{"compound": "Ba4O3Se", "space_group": "Pm-3m, No. 221", "method": "PBE", "transverse speed of sound in a polycrystal [km/s]": 2.378, "elastic Debye temperature [K]": 264.3}
{"compound": "chalcopyrite AlCuTe2", "method": "PET-OMAD-S (machine-learned potential)", "remark": "without LO-TO splitting", "highest zone-center phonon [cm⁻¹]": 311}
{"compound": "hcp Cd", "system": "(10-10) biaxial strain, ε = -0.75%", "method": "PBE", "volume [Å³ per atom]": 21.8, "experiment": "unstrained Cd (P63/mmc): volume = 21.59 Å³/atom (diffraction)"}
{"compound": "CMoN2Nb2", "space_group": "P3m1, No. 156", "method": "PBEsol", "remark": "without LO-TO splitting", "highest zone-center phonon [cm⁻¹]": 698}
{"compound": "B2 AuLu", "space_group": "Pm-3m", "method": "r2SCAN", "density of states within about 0.2 eV of the Fermi level [states/eV per atom]": 0.455, "mean Fermi velocity [10⁵ m/s]": 7.917, "Drude plasma energy (mean over directions) [eV]": 6.235, "resistivity times mean free path, ρλ (mean over directions) [10⁻¹⁶ Ω m²]": 10.96}
{"compound": "As2BGa", "space_group": "P-4m2, No. 115", "method": "LDA", "volume [Å³ per atom]": 17.5}
{"compound": "spinel MgO4Rh2", "method": "PBEsol", "remark": "without LO-TO splitting", "highest zone-center phonon [cm⁻¹]": 608}
{"compound": "body-centered cubic Na", "method": "PET-OMAD-S (machine-learned potential)", "volume [Å³ per atom]": 36.2, "experiment": "volume = 39.49 Å³/atom (293 K, diffraction)"}
{"compound": "ordered Sc0.5Al0.5N", "space_group": "R3m, No. 160", "method": "PBEsol", "calculated smallest direct gap [eV]": 3.119}
{"compound": "Pb", "space_group": "Fm-3m", "method": "r2SCAN+rVV10", "volume [Å³ per atom]": 30.4, "experiment": "volume = 30.33 Å³/atom (diffraction)"}
{"compound": "mercury aluminum gallium sulfide HgAlGaS4", "space_group": "I-4, No. 82", "method": "r2SCAN", "remark": "doubtful: it includes the strain energy of another functional's geometry", "formation energy [eV per atom]": -0.86}
{"compound": "zinc-blende InP", "system": "+2% (111) biaxial strain, out-of-plane dimension fixed", "method": "PBEsol", "mean distance to the nearest neighbour [Å]": 2.567, "shortest distance from P to its first shell of neighbours [Å]": 2.567, "longest distance from P to its first shell of neighbours [Å]": 2.584}
{"compound": "Ga3P2Sb", "space_group": "P3m1, No. 156", "method": "PBEsol", "density [g/cm³]": 4.774, "mean distance to the nearest neighbour [Å]": 2.396, "lattice constant a [Å]": 4.002, "lattice constant c [Å]": 9.849, "mean distance from the Sb site to its 4 nearest neighbours [Å]": 2.567}
{"compound": "vacancy-ordered double perovskite Br6PdRb2", "method": "HSE06@PBE", "calculated band gap [eV]": 1.40}
{"compound": "cubic CTi", "system": "-1% [111] uniaxial strain", "method": "GFN1-xTB (tight binding)", "volume [Å³ per atom]": 9.8, "experiment": "unstrained CTi (Fm-3m): volume = 10.13 Å³/atom (diffraction)"}
{"compound": "zinc-blende GaSb", "system": "at a pressure of 2 GPa", "method": "PET-OMAD-S (machine-learned potential)", "bulk modulus [GPa]": 57, "experiment": "GaSb (F-43m) at ambient pressure: bulk modulus = 57 GPa"}